formula, space group, system, measured, functional, atomic volume [Å3/atom]
CsRb4Au5, I4/m, -, -, PBE, 46.5
Y2Se3, No. 12, -, -, HSE06, 28.9
Os2Zr2Ba3O12, No. 224, -, -, HSE06, 14.0
V2InN, P63/mmc, no spin, -, r2SCAN, 13.3
CuMgAs, No. 63, -, CuMgAs (P4/nmm): volume = 16.31 Å³/atom (diffraction), r2SCAN, 17.6
MnKRbF6, No. 216, -, -, r2SCAN+U, 18.5
InCsBr3, No. 164, -, -, r2SCAN+rVV10, 41.8
YbBrF, P4/nmm, -, -, r2SCAN, 20.6
LuHg2, P6/mmm, -, -, r2SCAN, 22.8
YAgS2, No. 227, -, -, r2SCAN, 21.7
PtRuF6, R-3, -, -, r2SCAN, 13.2
SnZnSr, No. 194, -, -, r2SCAN+rVV10, 27.7
MnRe2O8, Cm, -, -, r2SCAN+U, 22.5
Ni2BeOF4, No. 141, -, -, r2SCAN+U, 11.0
KTcH7, I4/mmm, -, -, r2SCAN, 14.8
NiLi2Cl4, No. 65, -, -, r2SCAN+U, 18.7
RuNiLaNaO6, No. 7, -, -, r2SCAN+U, 11.6
TlFeO2, R-3c, -, -, r2SCAN, 16.0
HgBi2F8, No. 12, -, -, r2SCAN, 13.8
Ca(OH)2·H2O, Pm, -, -, r2SCAN, 8.7
NiF3, No. 19, -, -, r2SCAN+U, 10.2
Fe3NiCs4O8, No. 81, -, -, r2SCAN, 18.2
Cs3NiO3, C2/m, -, -, r2SCAN, 23.0
LaHBr2, No. 194, -, -, r2SCAN+rVV10, 25.5